Calculated properties

According to DFT-PBEsol, YAuO2 (P63/mmc) (on the lattice of ScAuO2) has a mean distance to the nearest neighbour of 2.005 Å and a mean distance from the Y site to its 6 nearest neighbours of 2.143 Å.
At the DFT-PBEsol level, CaF2-type Ga2Au (constrained to the AuAl2 lattice) shows a mean distance to the nearest neighbour of 2.599 Å and a mean distance from the Ga site to its 4 nearest neighbours of 2.599 Å.
At the DFT-PBEsol level, yuanjiangite (SnAu) (+1.6% (11-20) biaxial strain, out-of-plane dimension fixed) shows a mean distance to the nearest neighbour of 2.849 Å, a shortest distance from Au to its first shell of neighbours of 2.811 Å and a longest distance from Au to its first shell of neighbours of 2.892 Å.
According to DFT-PBEsol, GaBP2 (P-4m2, No. 115) (constrained to the GaBAs2 lattice) has a mean distance to the nearest neighbour of 2.208 Å and a mean distance from the P site to its 4 nearest neighbours of 2.269 Å.
According to DFT-r2SCAN, Al2InNAs2 (I-4m2, No. 119) (+2% (001) biaxial strain, out-of-plane dimension fixed) has a mean distance to the nearest neighbour of 2.290 Å, a shortest distance from In to its first shell of neighbours of 2.587 Å and a longest distance from In to its first shell of neighbours of 2.587 Å.
According to DFT-PBEsol, AlAs (uniaxial strain ∥ [110]: +3%, transverse dimensions constant) has a mean distance to the nearest neighbour of 2.473 Å, a shortest distance from As to its first shell of neighbours of 2.473 Å and a longest distance from As to its first shell of neighbours of 2.495 Å.
According to DFT-PBEsol, rock-salt MgS (Fm-3m, No. 225) (uniaxial strain ∥ [001]: +3%, transverse dimensions constant) has a mean distance to the nearest neighbour of 2.590 Å, a shortest distance from S to its first shell of neighbours of 2.590 Å and a longest distance from S to its first shell of neighbours of 2.668 Å.
According to DFT-PBEsol, TiAl3-type Ga3Ta (+2.4% (001) biaxial strain, out-of-plane dimension fixed) has a mean distance to the nearest neighbour of 2.734 Å, a shortest distance from Ta to its first shell of neighbours of 2.734 Å and a longest distance from Ta to its first shell of neighbours of 2.898 Å.
At the DFT-PBEsol level, BaSb2O6 (P-31m, No. 162) (constrained to the SrSb2O6 lattice) shows a mean distance to the nearest neighbour of 2.058 Å and a mean distance from the Ba site to its 6 nearest neighbours of 2.585 Å.
At the DFT-PBEsol level, HgPbO2 (R-3m, No. 166) (constrained to the BaHgO2 lattice) shows a mean distance to the nearest neighbour of 2.158 Å and a mean distance from the Pb site to its 6 nearest neighbours of 2.672 Å.
According to DFT-PBEsol, Tl3Lu (Pm-3m, No. 221) (constrained to the LuIn3 lattice) has a mean distance to the nearest neighbour of 3.199 Å and a mean distance from the Tl site to its 12 nearest neighbours of 3.199 Å.
According to DFT-r2SCAN, GaBaGeH (P3m1, No. 156) (remark: doubtful) has a mean distance to the nearest neighbour of 2.144 Å.
According to DFT-PBEsol, ordered Cd0.5Zn0.5S0.5Se0.5 (R3m, No. 160) (constrained to the HgZnSSe lattice) has a mean distance to the nearest neighbour of 2.450 Å and a mean distance from the Cd site to its 4 nearest neighbours of 2.570 Å.
At the DFT-PBEsol level, NbW2 (P-3m1, No. 164) (constrained to the W2Mo lattice) shows a mean distance to the nearest neighbour of 2.722 Å and a mean distance from the Nb site to its 8 nearest neighbours of 2.726 Å.
According to DFT-PBEsol, MgGeN2 (R-3m) (+3% biaxial strain in the (0001) plane, other dimensions held) has a mean distance to the nearest neighbour of 2.121 Å, a shortest distance from Ge to its first shell of neighbours of 2.081 Å and a longest distance from Ge to its first shell of neighbours of 2.081 Å.
According to DFT-PBEsol, ZnGeN2 (R-3m) (+1% biaxial strain in the (0001) plane, other dimensions held) has a mean distance to the nearest neighbour of 2.090 Å, a shortest distance from Ge to its first shell of neighbours of 2.045 Å and a longest distance from Ge to its first shell of neighbours of 2.045 Å.
According to DFT-PBEsol, ordered Ga0.5Al0.5N (R-3m, No. 166) (uniaxial strain ∥ [0001]: +1.6%, transverse dimensions constant) has a mean distance to the nearest neighbour of 2.064 Å, a shortest distance from N to its first shell of neighbours of 2.050 Å and a longest distance from N to its first shell of neighbours of 2.109 Å.
According to DFT-PBEsol, ordered Ga0.75Al0.25Sb (P-43m, No. 215) has a mean distance to the nearest neighbour of 2.651 Å, a lattice constant a of 6.127 Å and a mean distance from the Sb site to its 4 nearest neighbours of 2.653 Å.
At the DFT-PBEsol level, TiHf2CN2 (P-3m1, No. 164) (constrained to the Hf2ZrCN2 lattice) shows a mean distance to the nearest neighbour of 2.265 Å and a mean distance from the Ti site to its 6 nearest neighbours of 2.229 Å.
According to DFT-r2SCAN, Li3As (Fm-3m, No. 225) (remark: doubtful) has a mean distance to the nearest neighbour of 2.632 Å, a lattice constant a of 6.078 Å and a mean distance from the As site to its 8 nearest neighbours of 2.632 Å. Measurements on it find a = 6.214 Å (powder X-ray diffraction).
At the DFT-PBEsol level, rhombohedral double perovskite IrLaBa2O6 (constrained to the Ba2LaTaO6 lattice) shows a mean distance to the nearest neighbour of 2.183 Å and a mean distance from the Ir site to its 6 nearest neighbours of 1.979 Å.
At the DFT-PBEsol level, cubic antiperovskite Ca3NSb (uniaxial strain ∥ [001]: +3.6%, transverse dimensions constant) shows a mean distance to the nearest neighbour of 2.617 Å, a shortest distance from N to its first shell of neighbours of 2.401 Å and a longest distance from N to its first shell of neighbours of 2.487 Å.
According to DFT-PBEsol, InSc3C (Pm-3m, No. 221) (constrained to the Ti3InC lattice) has a mean distance to the nearest neighbour of 2.273 Å and a mean distance from the Sc site to its 2 nearest neighbours of 2.099 Å.
According to DFT-PBEsol, PdScSb (F-43m, No. 216) (constrained to the ScNiSb lattice) has a mean distance to the nearest neighbour of 2.611 Å and a mean distance from the Pd site to its 8 nearest neighbours of 2.611 Å.